With LDA, we obtain for Cu2HgGeS2Te2 (No. 42) a density of states within about 0.2 eV of the Fermi energy of 0.119 states/eV per atom.

With mBEEF, we obtain for zinc-blende Si0.5Ge0.5 (No. 216) (+0.75% axial strain in the [110] direction) an average volume per atom of 21.2 Å3/atom.

With PBEsol, we obtain for LaPtNi (Imma) a v_L (polycrystal) of 4.136 km/s, a transverse sound velocity v_t of the polycrystalline aggregate of 2.056 km/s and a θ_D^el of 263.6 K.

Calculations on enargite (Cu3AsS4) (-0.5% isotropic strain within the (100) plane) with r2SCAN yield an average volume per atom of 18.0 Å3/atom. Experimentally, unstrained Cu3AsS4 (Pmn21) has a volume of 18.46 Å³/atom (diffraction).

With HSE06, we obtain for intermetallic Sr8RuRh3 (No. 221) (remark: without LO-TO splitting) a top zone-centre optical mode of 149 cm⁻¹.

With HSE06, we obtain for La3Tl3S3TeSe2 (No. 8) (shear strain of +1.8% between the [100] and [010] directions) a calculated band-gap energy of 2.40 eV.

Calculations on CrTiCN (No. 160) (P = 7.5 GPa) with r2SCAN+rVV10 yield a density of states within about 0.2 eV of the Fermi energy of 0.380 states/eV per atom, a mean magnitude of the group velocity on the Fermi surface of 3.792 10⁵ m/s, a spin polarization near E_F of 50.72 % and a maximum site-projected spin moment of 2.256 μ_B.

With DD-PBE0, we obtain for AlNbO4 (aluminum niobium oxide) (No. 65) (+3% [100] uniaxial strain, lateral dimensions fixed) a calculated E_g^dir of 3.179 eV.

With PET-MAD-S 1.6 (machine-learned potential), we obtain for KAgTe (P-6m2) an E_form of -0.78 eV atom⁻¹.

With MACE-MPA-0 (machine-learned potential), we obtain for Ni8N (nickel nitride) (No. 225) an average volume per atom of 10.4 Å3/atom.

Calculations on Re2MoS4SeTe (No. 8) with TASK yield an effective mass of electrons of 0.88 mₑ.

Calculations on brookite TiO2 (Pbca) (+1.6% uniaxial strain along [001]) with r2SCAN yield a longest O–neighbour distance in the first coordination sphere of 2.082 Å and a mean transverse normal strain of -0.475 %.

With r2SCAN+D3(BJ), we obtain for In4Se3S (R3m) a lowest optical-branch frequency at the BZ center (negative for an imaginary mode) of 18.46 cm⁻¹.

Calculations on HfSn2S4Se2 (No. 8) with r2SCAN+D3(BJ) yield a directionally averaged hole effective mass (harmonic mean) of 0.481 mₑ, a maximum zone-centre phonon frequency ω_max of the modelled cell of 329.1 cm⁻¹ and a ΔE_mix vs. Cm Sn3S4Se2 and Cm Hf3S4Se2 of 45.54 meV atom⁻¹.

Calculations on AgSc2AsSe2 (No. 119) (+2% axial strain in the [100] direction) with r2SCAN (remark: without LO-TO splitting) yield a top zone-centre optical mode of 271 cm⁻¹.

With r2SCAN, we obtain for ordered CdS0.5Se0.25Te0.25 (No. 8) a lowest optical-branch frequency at the BZ center (negative for an imaginary mode) of 30.59 cm⁻¹.

With r2SCAN, we obtain for L10 MnPd (P4/mmm) an average volume per atom of 14.9 Å3/atom. Experimentally, it has a volume of 14.84 Å³/atom (diffraction).

Calculations on Zr2W3N5 (zirconium tungsten nitride) (No. 187) with LDA (remark: doubtful: it includes the strain energy of another functional's geometry) yield an E_form of -1.38 eV atom⁻¹.

With r2SCAN, we obtain for Li2MgTiSe4 (lithium magnesium titanium selenide) (No. 82) an effective mass of electrons of 2.01 mₑ.

With HSE06, we obtain for ordered Cd0.75Zn0.25Se0.75Te0.25 (No. 8) (+0.75% axial strain in the [100] direction) a unit-cell edge length a of 16.19 Å, a lattice parameter b of 4.321 Å, a unit-cell parameter c of 7.533 Å, a ρ of 5.485 g/cm^3, a ⟨d_NN⟩ of 2.600 Å and a min. Te–1NN distance of 2.649 Å.

Calculations on Sc2Zr2Au (I4/mmm) with PBEsol yield a ρ_ph(300 K) in the ab plane of 55.08 μΩ cm, a ρ_c (phonon-limited, 300 K) of 64.00 μΩ cm, an electron-phonon coupling strength λ of 0.855 and an electronic mean free path ℓ at room temperature of 2.303 nm.

Calculations on Hf2BTe (No. 166) with HSE06 yield an E_form of -0.82 eV atom⁻¹.

With PBEsol, we obtain for Tl2HgSiSe4 (No. 121) (shear strain of +1.2% between the [110] and [001] directions) a lowest optical-branch frequency at the BZ center (negative for an imaginary mode) of 23.74 cm⁻¹.

With LDA, we obtain for intermetallic LaAlSn2 (No. 164) an E_form of -0.43 eV atom⁻¹.